{"compound": "BiFeO3", "space_group": "Cc", "system": "(021) surface", "method": "r2SCAN+U", "surface energy [J/m2]": 0.82}
{"compound": "trigonal Sc2CaSe3", "space_group": "P-3m1, trigonal", "method": "r²SCAN", "shear modulus [GPa]": 42, "Young's modulus [GPa]": 105}
{"compound": "orthorhombic Sn2ZnIr2", "space_group": "Pcca, orthorhombic", "system": "no spin", "method": "r²SCAN", "formation energy [eV/atom]": -0.20}
{"compound": "monoclinic MgV2O10P2", "space_group": "P21/c, monoclinic", "system": "temperature: 300", "method": "Boltzmann equation in PET-OMat, on a structure that the potential relaxed and DFT didn't", "remark": "without scattering by spins", "lattice thermal conductivity along b at 300 K by the Boltzmann equation in a learned potential [W/(m K)]": 4.01, "lattice thermal conductivity along c at 300 K by the Boltzmann equation in a learned potential [W/(m K)]": 3.18}
{"compound": "rhombohedral In4HgP4S", "space_group": "R3m, rhombohedral", "method": "perturbation theory (r2SCAN)", "electronic permittivity, as AMSET was given it": 9.5}
{"compound": "hexagonal Ti5Si3C", "space_group": "P63/mcm, hexagonal", "system": "(10-10) facet", "method": "r²SCAN", "surface energy [J/m2]": 2.14}
{"compound": "calcite-type gallium orthoborate", "method": "r2SCAN, at 300 K with vibrations", "volume at 300 K with vibrations by r2SCAN [Å³ per atom]": 8.67, "measured": "volume = 8.53 Å³/atom (100 K, diffraction)"}
{"compound": "Sr2Te5Br2", "space_group": "Cmcm", "method": "rev-vdW-DF2", "volume [Å³/atom]": 31.9}